Simulation summary

- RuCoSi<sub>4</sub> (No. 166), pressure: 10 GPa: MACE-MPA-0 (machine-learned potential) volume per atom 13 A^3/atom
- Ge<sub>2</sub>SSe, sheet: PBE+SOC IP 4.7 eV
- Ba<sub>2</sub>CaMoO<sub>6</sub> (No. 225): r²SCAN volume per atom 15 A^3/atom; vs experimental value: volume 14.71 Å³/atom (diffraction)
- Cs2AlGaS4 (C2): LDA calculated minimum direct band gap 2.938 eV
- CaLiAs (P-62m): PET-OMAD-S (machine-learned potential) lowest optical-branch frequency at the BZ center (negative for an imaginary mode) 119.7 cm^-1
- w-BN (No. 186), under biaxial strain of -2.25% in the (0001) plane: B3PW91 calculated E<sub>gap</sub> 6.8 eV; vs experimental value: unstrained BN (h-BN, P63/mmc): band gap 5.9 eV (approximate)
- cubic BP, ε_[111] = -1.5%, uniaxial: LDA calculated minimum direct band gap 3.267 eV; vs experimental value: BP (F-43m): smallest direct gap 4.25 eV (film, photo- and electroreflectance)
- CdZnSSe (No. 160): LDA bulk elastic modulus 69 GPa